Be1 Mg4 Se2 Te3 (space group Imm2, orthorhombic); HSEsol (remark: without LO-TO splitting); ω_max(Γ): 463 cm-1
Hf1 S1 Se1 (space group P3m1, trigonal), ε_biax = -2.4% in the (0001) plane, all other strains zero; r²SCAN+D3(BJ); avg. NN distance r_NN: 2.576 Å; d_min(Se–first shell): 2.634 Å; longest Se–X distance (X = first-shell neighbor): 2.647 Å
Al1 B1 In2 Sb4 (space group P-42m, tetragonal); PET-MAD-S 1.6 (machine-learned potential); elastic constant C44: 36.50 GPa; highest Γ-point phonon frequency of the simulation cell: 449.7 cm-1; ν_H: 0.275; Vickers hardness (empirical model): 4.379 GPa; polycrystalline longitudinal elastic wave velocity v_l: 4.132 km/s; aggregate shear-wave velocity V_S: 2.300 km/s
La1 Pd2 Ti2 (space group Fmmm, orthorhombic); optB88-vdW; density of states N(E) averaged over approximately E_F ± 0.4 eV: 1.153 states/eV per atom
Sr1 Te2 (space group I4/mcm, tetragonal); DFT-r2SCAN (remark: without LO-TO splitting); ω_max(Γ): 181 cm-1
hafnium diantimonide (HfSb2) (space group I4/mmm, tetragonal); LAK; mean atomic volume: 23.5 Å^3/atom; vs experimental value: HfSb2 (Pnnm): volume = 24.00 Å³/atom (diffraction)
Mo4GeSi7 (space group Pmm2); SevenNet-l3i5 (machine-learned potential); bulk modulus B_0: 205 GPa
cubic BaNbO3; DFT-PBEsol; electron-phonon coupling strength λ: 0.199; average distance an electron travels between collisions at room temperature: 17.83 nm
monoclinic As2Se3 (space group P21/c), +2.25% biaxial strain in the (010) plane, other dimensions held; DFT (LDA); calculated VBM–CBM gap: 1.22 eV; vs experimental value: unstrained As2Se3 (P21/c): band gap = 1.85 eV
Ge1 Pb1 Si4 (space group P3m1, trigonal); DFT-PBEsol; bulk modulus B_0: 69 GPa
BeZn3Te4 (space group P3m1); DFT-r2SCAN; E_form: -0.51 eV per atom
Hf1 Ni1 P1 (space group P-6m2, hexagonal), ε_biax = +2.4% in the (0001) plane, all other strains zero; r²SCAN-L; calculated VBM–CBM gap: 0.00 eV
Mg3 S7 Se1 Zn5 (space group P3m1, trigonal); DFT-HSE06; calculated VBM–CBM gap: 2.88 eV
As8 Mg1 Si4 Zn3 (space group P1, triclinic); PET-MAD-S 1.6 (machine-learned potential); bulk modulus B_0: 67 GPa
GaAl5N6 (space group P3m1); DFT-r2SCAN; unit cell dimension a: 3.105 Å; c-axis length: 15.21 Å; theoretical density: 3.773 g/cm3; avg. NN distance r_NN: 1.894 Å
B3 In1 N4 (space group P-43m, cubic), ε_biax = +2% in the (111) plane, all other strains zero; SCAN; ΔE vs. the undeformed cell: 11.35 meV per atom; average in-plane stress (tensile positive): 11.73 GPa
Y3ScAu4 (space group P4/mmm); DFT-r2SCAN; theoretical density: 10.33 g/cm3; avg. NN distance r_NN: 3.035 Å; unit cell dimension a: 3.532 Å; c-axis length: 14.17 Å; mean Au-site bond distance (CN = 14): 3.266 Å
tungsten silicide (WSi2) (space group Fddd, orthorhombic); DFT-HSE06; density of states N(E) averaged over approximately E_F ± 0.4 eV: 0.189 states/eV per atom; highest Γ-point phonon frequency of the simulation cell: 449.1 cm-1
zinc telluride (ZnTe) (space group P6422, hexagonal), +2.25% [0001] uniaxial strain, lateral dimensions fixed; Stillinger-Weber (force field) (remark: doubtful: it relaxed to a cell whose proportions differ from the given one's by over 8%); frequency of the lowest Γ-point optical mode (negative values denote imaginary frequencies): 52.61 cm-1
Ni5 Pd1 (space group R32, rhombohedral); SevenNet-l3i5 (machine-learned potential); mean atomic volume: 11.7 Å^3/atom
H1 K1 Se1 (space group R3m, rhombohedral); PET-OMAD-S (machine-learned potential); frequency of the lowest Γ-point optical mode (negative values denote imaginary frequencies): 86.16 cm-1
Ba1 O9 Sc4 Sr2 (space group R-3m, rhombohedral); rigid-ion Morse (force field) (remark: doubtful: the cell and its end members may not have kept one structure); energy of mixing ΔE_mix (reference states: Ba3Sc4O9 and Sr3Sc4O9, both in space group R-3m): -14.65 meV per atom
Ba2 Ir1 Ni1 O6 (space group Fm-3m, cubic), +2% isotropic strain within the (001) plane; DFT-HSE06 (remark: doubtful: two programs disagree under PBEsol); net magnetic moment μ: 0.50 Bohr magnetons per atom
Pt5 W1 (space group P-62m, hexagonal), external pressure of 1.5 GPa; DFT-HSE06; frequency of the lowest Γ-point optical mode (negative values denote imaginary frequencies): 71.55 cm-1
Ir1 Na1 S2 (space group P-3m1, trigonal); DFT-HSE06; calculated smallest direct gap: 2.420 eV; hole effective mass m_h* harmonically averaged over directions: 0.936 m_e
As2 S1 Se2 (space group R-3m, rhombohedral), -3% isotropic strain within the (0001) plane; CHGNet 0.3.0+D3(BJ) (machine-learned potential); frequency of the lowest Γ-point optical mode (negative values denote imaginary frequencies): 35.88 cm-1
Na2Ga2S3Se (space group C2); HISS; bulk modulus B_0: 39 GPa
Ni1 Pt3 (space group Pm-3m, cubic), fixed TaPt3 cell; MACE-MPA-0 (machine-learned potential); frequency of the lowest Γ-point optical mode (negative values denote imaginary frequencies): 86.95 cm-1
Hf4 Si4 Ta1 W3 (space group I-42m, tetragonal); PET-OMat-S (machine-learned potential); arithmetic mean of the Voigt and Reuss shear moduli: 57.42 GPa; Young's modulus (Voigt–Reuss–Hill average): 156.3 GPa; highest Γ-point phonon frequency of the simulation cell: 367.0 cm-1; ν_H: 0.361; polycrystalline longitudinal elastic wave velocity v_l: 4.593 km/s; aggregate shear-wave velocity V_S: 2.144 km/s
CdI2-type stannic selenide, +1.12% shear deformation between [11-20] and [0001]; r²SCAN+D3(BJ); ΔE vs. the undeformed cell: 0.093 meV per atom; tangential stress: 0.100 GPa
Ca1 La1 Ru2 Sn2 (space group P4mm, tetragonal); DFT (LDA); density of states N(E) averaged over approximately E_F ± 0.2 eV: 0.663 states/eV per atom
MgHg4STe4 (space group I-4m2), at 4.5 GPa; DFT-r2SCAN (remark: without LO-TO splitting); ω_max(Γ): 297 cm-1